At the PW91 level, a Pt dopant on a Cu site in C15 MgCu2 (on 1 of 16 sublattice sites) (remark: doubtful: it includes the strain energy of another functional's geometry) shows a substitution energy E_sub of -1.18 eV.
At the PBE+D3(BJ) level, an atomically thin sheet of matlockite-type BiOCl (1 monolayer) shows an electron affinity χ of 4.65 eV.
At the PBE+D3(BJ) level, a neutral Mo self-interstitial in Mo3ReS8 (Pmm2, no. 25) (calculated in a cell of 24 atoms) (remark: doubtful: the cells may differ in a second way, such as a distortion that only some of them made, so their differences needn't come from the stated change) shows an electronic density of states near the Fermi level (within about 0.4 eV) of 0.318 states/eV per atom.
According to DFT (PBEsol), the (110) surface plane of zinc blende ZnSe (F-43m, no. 216) (6.0 Å thick film) has an electron affinity χ of 3.75 eV. Experimentally, the (110) surface of ZnSe (F-43m) has an electron affinity of 4.12 eV ((110) face, photoemission ionisation energy minus band gap).
At the vdW-DF-C09 level, N substituting for S (next to 3 Mo) in TaMoS4 (P-6m2) (1 in 16) (remark: doubtful: it includes the strain energy of another functional's geometry) shows a substitution energy E_sub of 1.75 eV.
According to DFT-LDA, NaAgH2O2 (C2) (remark: doubtful: it relaxed to a cell whose proportions differ from the given one's by over 8%) has an electronic density of states near the Fermi level (within about 0.4 eV) of 0.034 states/eV per atom.
According to DFT (PBE), Lu2CaS4 (I41/amd, no. 141) has a lattice parameter a of 8.011 Å and a cell parameter along the c axis of 11.32 Å.
According to DFT-LDA, La2Pd4Ga3Al3 (P6/mmm, no. 191) has an electronic density of states near the Fermi level (within about 0.4 eV) of 0.439 states/eV per atom.
At the revPBE+D3 level, a sheet of Al2Ga2Te2SeS (remark: doubtful: it includes the strain energy of another functional's geometry) shows a formation energy of -0.47 eV per atom.
According to PBEsol+D3(BJ), Sb2SeTe2 (R3m, no. 160) has a calculated minimum direct band gap of 0.188 eV. In experiments on Sb2SeTe2 (alloy, R-3m), the band gap is 0.24 eV (300 K, infrared transmission).
At the DFT (PBEsol) level, the (010) surface plane of Ga2AlAs3 (Cm, no. 8) (18.1 Å thick film) shows a γ_surf of 0.78 J m⁻².
According to DFT-LDA, a Cl dopant on a S site in VSSe (P63mc, no. 186) (on 1 of 8 sublattice sites) has an electronic density of states near the Fermi level (within about 0.4 eV) of 0.650 states/eV per atom, a spin polarisation in the vicinity of the Fermi level of -5.56 % and a maximum atom-resolved spin moment of 0.556 μ_B.
According to rVV10, an atomically thin sheet of TaWMoS6 (Cm, no. 8) (2-layer stack) has an electronic density of states near the Fermi level (within about 0.2 eV) of 0.333 states/eV per atom.
At the DFT-LDA level, SnSiO4 (Cmmm, no. 65) shows a volume of 9.6 A^3/atom.
According to MS2, CdCl2-type CdBr2 (R-3m, no. 166) (remark: doubtful: it includes the strain energy of another functional's geometry) has a formation energy of -0.97 eV per atom. In experiments on it, the formation enthalpy is -316 kJ/mol (298 K).
According to PBE+D3, HgZnSeTe (P3m1, no. 156) (remark: doubtful: so small a gap may close between the k-points) has a calculated band-gap energy of 0.08 eV.